{"compound": "Ba2YCu4O8", "space_group": "Cmmm", "method": "HSE06", "C33 [GPa]": 204, "C44 [GPa]": 2.7, "C66 [GPa]": 56.7}
{"compound": "A-type praseodymium(III) oxide", "method": "PBE+D3", "volume [Å^3/atom]": 16, "measured": "Pr2O3 (P321): volume 15.40 Å³/atom (diffraction)"}
{"compound": "rock-salt NaCl", "space_group": "Fm-3m", "method": "HSEsol", "ion-clamped dielectric constant": 2.44, "measured": "electronic permittivity 2.34"}
{"compound": "manganese metasilicate clinopyroxene", "method": "PBE+U", "remark": "in its own antiferromagnetic order", "total magnetic moment per atom [μB per atom]": 0.0}
{"compound": "ZrSnS3", "space_group": "Pnma", "method": "RPBE", "remark": "it relaxed far from the starting structure", "volume [Å^3/atom]": 35, "measured": "volume 23.63 Å³/atom (295 K, diffraction)"}
{"compound": "Ni2NbAl", "space_group": "Fm-3m", "method": "AM05", "lattice parameter a [Å]": 5.922, "measured": "a = 5.97 Å"}
{"compound": "terbium manganite (TbMnO3)", "space_group": "No. 62", "method": "PBE+D3", "remark": "without LO-TO splitting", "highest optical phonon frequency at Γ [cm^-1]": 627, "measured": "highest zone-centre phonon 612.2 cm⁻¹ (powder, polarized micro-Raman at room temperature)"}
{"compound": "barium copper sulfur fluoride (BaCuSF)", "space_group": "No. 129", "method": "r²SCANh", "calculated lowest direct bandgap [eV]": 2.60, "measured": "band gap 3.2 eV (optical measurement)"}
{"compound": "copper zinc germanium selenide (Cu2ZnGeSe4)", "space_group": "No. 82", "method": "r²SCAN-L", "enthalpy of formation [eV/atom]": -0.4}
{"compound": "cobalt triantimonide skutterudite", "method": "rVV10", "volume [Å^3/atom]": 24, "measured": "volume 23.05 Å³/atom (diffraction)"}
{"compound": "LuNi", "space_group": "No. 62", "method": "RPBE", "lattice parameter a [Å]": 7.044, "unit cell dimension b [Å]": 4.102, "c lattice constant [Å]": 5.419}
{"compound": "barium chromate(V) (Ba3Cr2O8)", "space_group": "No. 166", "method": "BLYP", "lattice parameter a [Å]": 5.903, "c lattice constant [Å]": 21.688, "measured": "a = 5.73, c = 21.368 Å (hexagonal (rhombohedral) high-temperature phase, 200 K, hexagonal setting, neutron powder diffraction)"}
{"compound": "cubic Laves phase GdPt2", "method": "r²SCAN, corrected for spin-orbit coupling", "enthalpy of formation [eV/atom]": -1.1, "measured": "formation enthalpy -299.9 kJ/mol (powder, direct synthesis calorimetry)"}
{"compound": "B2 ScAu", "method": "vdW-DF2", "lattice parameter a [Å]": 3.485, "measured": "a = 3.369 Å (experimental lattice constant quoted from earlier work)"}
{"compound": "hcp Dy", "space_group": "P63/mmc", "method": "vdW-DF2", "C33 [GPa]": 80.8, "C44 [GPa]": 23.0, "C66 [GPa]": 23.1, "measured": "C33 79 GPa (single crystal, 300 K), C44 24.3 GPa (single crystal), C66 26.4 GPa (hexagonal, single crystal, 4.2 K)"}
{"compound": "Ca2CuO3", "space_group": "Immm", "method": "r²SCAN+U", "remark": "in its own antiferromagnetic order", "total magnetic moment per atom [μB per atom]": 0.0}
{"compound": "chalcopyrite zinc silicon phosphide", "space_group": "No. 122", "method": "r²SCANh", "total (electronic + ionic) dielectric constant": 11, "measured": "static permittivity 11.2"}
{"compound": "A15 V3Ge", "method": "AM05", "C33 [GPa]": 254, "C44 [GPa]": 60.4, "C66 [GPa]": 60.4, "measured": "C44 69.78 GPa (single crystal, 300 K, ultrasonic pulse technique)"}
{"compound": "BaHgSe2", "space_group": "No. 26", "system": "on the r2SCAN+rVV10 structure", "method": "CAM-B3LYP", "calculated bandgap [eV]": 3.9, "measured": "band gap 1.56 eV (optical diffuse reflectance spectroscopy)"}
{"compound": "HoIr", "space_group": "Pm-3m", "method": "vdW-DF-cx", "volume [Å^3/atom]": 19, "measured": "volume 19.36 Å³/atom (diffraction)"}
{"compound": "ferberite (FeWO4)", "space_group": "P2/c", "method": "revPBE", "site-resolved spin magnetic moment of Fe [Bohr magnetons]": 3.36, "measured": "ordered moment 4.75 μB (for Fe, 30 K, neutron powder diffraction)"}
{"compound": "ε-iron monosilicide", "space_group": "No. 198", "method": "rVV10", "calculated bandgap [eV]": 0.2, "measured": "band gap 0.04 eV (approximate value, correlation-induced gap)"}
{"compound": "KZn4(BO3)3", "space_group": "P2/c", "method": "revPBE+D3", "enthalpy of formation [eV/atom]": -1.8}
{"compound": "LiNiPO4", "space_group": "Pnma", "method": "HSE06", "enthalpy of formation [eV/atom]": -2.2}